Simulation summary

| formula | space group | case | expt. | functional | theoretical electronic band gap [eV] |
|---|---|---|---|---|---|
| CaSb2 | P21/m | (010) surface, 4.3 Å film | bulk CaSb2 (P21/m): band gap = 0 eV (a metal, no gap) | DFT-r2SCAN | 0.0 |